Computed values

MgZnPb4Sn2Se4S4 [#6], under 8 GPa | DFT (PBEsol) | lattice constant a 6.929 Å | lattice constant b 3.897 Å | lattice constant c 13.13 Å | density 7.641 g/cm³ | mean distance to the nearest neighbour 2.664 Å | shortest distance from Se to its first shell of neighbours 2.664 Å
BaCaNH [P63mc] | HSE06 hybrid DFT | lattice constant a 4.295 Å | lattice constant c 9.683 Å | density 4.132 g/cm³ | mean distance to the nearest neighbour 2.422 Å | shortest distance from Ba to its first shell of neighbours 2.488 Å
CuInBr4 [#12], +1.2% equibiaxial strain in (100) | r2SCAN+D3(BJ) | lattice constant a 12.56 Å | lattice constant b 3.926 Å | lattice constant c 6.717 Å | density 5.076 g/cm³ | mean distance to the nearest neighbour 2.664 Å | shortest distance from Cu to its first shell of neighbours 2.681 Å
Ba4NiAgO8 [Cmmm], +1% uniaxial strain along [100] | r2SCAN meta-GGA | lattice constant a 5.810 Å | lattice constant b 12.99 Å | lattice constant c 5.731 Å | density 6.480 g/cm³ | mean distance to the nearest neighbour 2.163 Å | shortest distance from Ba to its first shell of neighbours 2.628 Å
Li2NiBr5 [Cm], +1.6% biaxial strain in the (010) plane | DFT (PBEsol) | lattice constant a 10.15 Å | lattice constant b 8.562 Å | lattice constant c 5.342 Å | density 3.969 g/cm³ | mean distance to the nearest neighbour 2.440 Å | shortest distance from Li to its first shell of neighbours 2.583 Å
strontium nickel tungstate [#87], ε_[001] = +1%, uniaxial | r2SCAN meta-GGA | lattice constant a 5.536 Å | lattice constant c 8.039 Å | density 6.925 g/cm³ | mean distance to the nearest neighbour 2.074 Å | shortest distance from O to its first shell of neighbours 1.920 Å | longest distance from O to its first shell of neighbours 2.084 Å [measured: Sr2NiWO6 (tetragonal double perovskite, I4/m): density 6.97 g/cm³ (powder, nanostructure, 292 K, X-ray density, nanocrystalline, 49 nm crystallites, XRD Rietveld refinement); unstrained Sr2NiWO6 (I4/m): a = 5.564, c = 7.902 Å (292 K, powder XRD)]
hexagonal lanthana, ε_[11-20] = +2%, uniaxial | DFT (PBEsol) | lattice constant a 3.892 Å | lattice constant c 6.008 Å | density 6.763 g/cm³ | mean distance to the nearest neighbour 2.408 Å | shortest distance from La to its first shell of neighbours 2.354 Å | longest distance from La to its first shell of neighbours 2.739 Å [measured: unstrained La2O3 (P-3m1): density 6500 kg/m³; unstrained La2O3 (hexagonal La2O3 type, P-3m1): a = 3.93, c = 6.12 Å (X-ray diffraction)]
Zn2Sb2O7 [#12], ε_[001] = +2.4%, uniaxial | HSE06 hybrid DFT | lattice constant a 6.181 Å | lattice constant b 9.568 Å | lattice constant c 5.476 Å | density 4.992 g/cm³ | mean distance to the nearest neighbour 1.927 Å | shortest distance from Sb to its first shell of neighbours 1.894 Å
BaFe2P4O14 [#15] | DFT (PBEsol) (remark: not the ground state) | lattice constant a 10.62 Å | lattice constant b 10.48 Å | lattice constant c 9.752 Å | density 3.747 g/cm³ | mean distance to the nearest neighbour 1.634 Å | β of the conventional cell 103.1 ° [measured: a = 10.586, b = 10.463, c = 9.685 Å (single crystal, 298 K, single-crystal X-ray diffraction, on the paper's own axes)]
Ca2TaPbO6 [R3] | DFT (PBEsol) | lattice constant a 5.697 Å | lattice constant c 14.82 Å | density 6.747 g/cm³ | mean distance to the nearest neighbour 2.081 Å
AgAuN2O6 [#3] | DFT (PBEsol) | lattice constant a 4.080 Å | lattice constant b 4.823 Å | lattice constant c 6.709 Å | density 5.402 g/cm³ | mean distance to the nearest neighbour 1.465 Å | β of the conventional cell 93.31 °
CoPdNi3 [#44], ε_[001] = +2.4%, uniaxial | DFT (PBEsol) | lattice constant a 2.543 Å | lattice constant b 3.450 Å | lattice constant c 12.99 Å | density 9.945 g/cm³ | mean distance to the nearest neighbour 2.456 Å | shortest distance from Co to its first shell of neighbours 2.420 Å
Nb4Au [#69] | r2SCAN meta-GGA | lattice constant a 3.439 Å | lattice constant b 4.403 Å | lattice constant c 23.43 Å | density 10.64 g/cm³ | mean distance to the nearest neighbour 2.794 Å | shortest distance from Au to its first shell of neighbours 2.794 Å
WMoSSe2Te [#156], +1% equibiaxial strain in (0001) | r2SCAN+D3(BJ) | lattice constant a 3.354 Å | lattice constant c 26.19 Å | density 7.774 g/cm³ | mean distance to the nearest neighbour 2.556 Å | shortest distance from Se to its first shell of neighbours 2.538 Å | longest distance from Se to its first shell of neighbours 2.542 Å
LaRu2GeSi [#107], +1.5% equibiaxial strain in (001) | r2SCAN meta-GGA | lattice constant a 4.330 Å | lattice constant c 9.941 Å | density 7.873 g/cm³ | mean distance to the nearest neighbour 2.578 Å | shortest distance from Ru to its first shell of neighbours 2.388 Å | longest distance from Ru to its first shell of neighbours 2.464 Å
SnCd3STe3 [#156], +1.6% equibiaxial strain in (11-20) | HSE06 hybrid DFT | lattice constant a 4.760 Å | lattice constant c 14.33 Å | density 5.225 g/cm³ | mean distance to the nearest neighbour 2.776 Å | shortest distance from S to its first shell of neighbours 2.565 Å | longest distance from S to its first shell of neighbours 2.754 Å